- Co3Lu (R-3m, rhombohedral): HSE06 a-axis length 5.136 Å, lattice parameter c 23.691 Å [measured: a = 4.955, c = 24.101 Å (PuNi3 type, X-ray diffraction)]
- spinel ZnGa2O4 (Fd-3m): r2SCAN effective isotropic shear modulus μ 86.3 GPa, orientation-averaged Young's modulus 226 GPa, elastic constant C11 269 GPa, elastic constant C12 160 GPa, elastic constant C13 160 GPa, elastic constant C33 269 GPa [measured: Young's modulus = 227 GPa (polycrystal)]